Calculated properties

crystal	symmetry	case	functional	result	observed
ordered Sn0.25Ge0.75	No. 115	-	PBE	density of states within about 0.4 eV of the Fermi level 0.086 states/eV per atom; energy of mixing from Ge and Sn in the Fd-3m structure 41.84 meV/atom	-
Co2SrAs2	No. 139	neutral V_As, periodic cell with 25 atoms	r2SCAN	density of states within about 0.4 eV of the Fermi level 0.621 states/eV per atom; spin polarisation near the Fermi level 2.48 %; net spin moment of the cell 9.344 μB; largest spin moment on one atom 1.454 μB	-
Ga4Mn	No. 166	-	LDA	density of states within about 0.4 eV of the Fermi level 0.420 states/eV per atom; largest spin moment on one atom 0.923 μB	Ga4Mn (Im-3m): ordered moment = 0.8 μB (for Mn, at 1.5 K, by neutron powder diffraction, on a polycrystal)
MoTiGe2Si2	No. 5	-	PBEsol	density of states within about 0.4 eV of the Fermi level 0.419 states/eV per atom	-
Cu3Au-type PbPt3	-	Sb_Pb, 1 of 8 replaced	r2SCAN	density of states within about 0.4 eV of the Fermi level 0.327 states/eV per atom	-
Sn5Si9	No. 8	In_Sn (site 3 of 5), 1 of 15 replaced	PBE	density of states within about 0.4 eV of the Fermi level 0.102 states/eV per atom	-
Al2NiNb	No. 119	-	r2SCAN	density of states within about 0.4 eV of the Fermi level 0.787 states/eV per atom	-
ZnAl3C3	R3m	neutral N interstitial, 28-atom cell	r2SCAN	density of states within about 0.4 eV of the Fermi level 0.200 states/eV per atom	-